First-principles data

We ran LDA (VWN) on MnFe2Pt9 [P4/mmm] and found that its net magnetic moment is 1.05 μB per atom. When BaPd2CTe [P4mm] (ε_biax = -3% in the (001) plane, all other strains zero) is calculated with DFT (PBEsol), the density of states within about 0.2 eV of the Fermi level is 0.369 states/eV per atom, the energy relative to the unstrained cell is 22.96 meV/atom and the mean in-plane stress, positive in tension is -6.437 GPa. When GeSi2 [P3m1] is calculated with GFN1-xTB (tight binding), the lowest optical phonon at the zone centre (negative if imaginary) is 62.96 cm⁻¹. When CuInW2O8 [C2/c] (shear strain of +2.25% between the [001] and [010] directions) is calculated with PET-OMat-S (machine-learned potential), the energy relative to the unstrained cell is 1.260 meV/atom and the shear stress is 1.449 GPa. We ran DFT (PBEsol) on ordered PbSi0.5Ge1.5 [P3m1] and found that its volume is 27.2 Å³ per atom. We ran DFT (PBE) on GeSc2Te4 [I-4m2] (at a pressure of 4 GPa) and found that its volume is 27.5 Å³ per atom. We ran PBE+D3(BJ) on Zr3S2Se4 [C2/m] and found that its bulk modulus is 37 GPa. When InAlO3 [R3m] (-3% (11-20) biaxial strain) is calculated with DFT (PBEsol), the lowest optical phonon at the zone centre (negative if imaginary) is 180.7 cm⁻¹, the mean electronic relative permittivity is 3.965 and the long-wavelength refractive index (mean over directions) is 1.991. We ran rev-vdW-DF2 on ordered Sn0.25Ge0.75Te [Pm] and found that its density is 6.052 g/cm³, its mean distance to the nearest neighbour is 2.814 Å, its lattice constant a is 4.576 Å, its lattice constant b is 4.266 Å, its lattice constant c is 11.91 Å and its β of the conventional cell is 91.07 °. When KAlSn2O6 [P4/mmm] is calculated with DFT (PBEsol), the volume is 12.7 Å³ per atom. When ordered Ga0.5Al0.5N [Cm] (under uniaxial strain of +1% in the [010] direction) is calculated with GLLB-SC, the mean electron effective mass is 0.27 electron masses. When ordered Si0.5Ge0.5 [P3m1] is calculated with vdW-DF-cx, the volume is 22.1 Å³ per atom. We ran PBE+rVV10L on GeZnO2 [R-3m] and found that its mean electron effective mass is 0.16 electron masses. We ran DFT (r2SCAN) on tetragonal platinum(II) sulfide (ε_biax = +1.5% in the (001) plane, all other strains zero) (remark: without LO-TO splitting) and found that its highest zone-center phonon frequency is 457 cm⁻¹. When LaBiAl2O6 [P4/mmm] is calculated with WC (remark: doubtful: it includes the strain energy of another functional's geometry), the formation energy is -2.74 eV per atom. When TaNb2P3 [P-6m2] is calculated with DFT (r2SCAN), the formation energy is -1.07 eV per atom. As measured, Co (Im-3m) has a saturation moment per atom of 1.41 μB (bcc). When bcc cobalt is calculated with rev-vdW-DF2, the net magnetic moment is 1.68 μB per atom. When K2Co3O4 [C2/c] is calculated with PBE+U, the net magnetic moment is 0.00 μB per atom. We ran DFT (PBEsol) on AgCuZn2 [P4/mmm] (under uniaxial strain of +4.5% in the [110] direction) and found that its volume is 13.8 Å³ per atom. Experimentally, TaP (I41md) has a bulk modulus of 225 GPa (synchrotron XRD in a diamond anvil cell). When TaP (tantalum phosphide) [P-6m2] is calculated with optB88-vdW, the bulk modulus is 198 GPa. Measurements on PtFe (CuAuI type, P4/mmm) find an ordered moment of 2.8 μB (for Fe, 300 K, atomically ordered). When PtFe [R-3m] is calculated with DFT (r2SCAN) (remark: not the ground state), the density of states within about 0.4 eV of the Fermi level is 0.785 states/eV per atom and the largest spin moment on one atom is 3.008 μB. Experiment gives ZnSe (F-43m) a band gap of 2.67 eV (zincblende). We ran GW (G0W0 from PBE) on cubic zinc selenide and found that its theoretical band gap is 2.36 eV. When PbCdSSe [P63mc] (-2.25% uniaxial strain along [0001]) is calculated with DFT (PBE), the theoretical smallest direct gap is 1.193 eV. We ran DFT (PBEsol) on ordered Cd0.5Zn0.5F2 [Cmmm] (at a pressure of 9 GPa) and found that its volume is 12.4 Å³ per atom. We ran PBEsol+U on Ba2TiSnO6 [P4/mmm] and found that its mean electron effective mass is 0.29 electron masses. We ran rev-vdW-DF2 on ScGe2SbTe5 [P3m1] and found that its volume is 29.2 Å³ per atom. We ran DFT-LDA on HfZrVRe3 [P6_3mc] (ε_biax = +3% in the (0001) plane, all other strains zero) and found that its theoretical band gap is 0.00 eV. When ordered Zr0.5Hf0.5Se2 [P-4m2] is calculated with PET-OMat-S (machine-learned potential), the formation energy is -1.05 eV per atom. When AlB3N2As2 [Pmm2] is calculated with rev-vdW-DF2, the theoretical band gap is 0.35 eV. We ran DFT (PBE) on Sc3YIn2N6 [C2/m] (remark: doubtful) and found that its hole mass (harmonic mean over directions) is 0.521 m_e. We ran DFT (PBE) on TiGeO4 [Cmmm] (-0.8% (001) biaxial strain) (remark: doubtful) and found that its mean electronic relative permittivity is 6.019 and its long-wavelength refractive index (mean over directions) is 2.453. When Hf2Ta3N5 [R-3m] is calculated with MACE-MPA-0 (machine-learned potential), the shear modulus (Hill average) is 75.46 GPa, the Young's modulus (Hill average) is 209.8 GPa, the elastic constant C11 is 419.3 GPa, the elastic constant C12 is 267.4 GPa, the elastic constant C13 is 277.5 GPa and the elastic constant C33 is 382.9 GPa.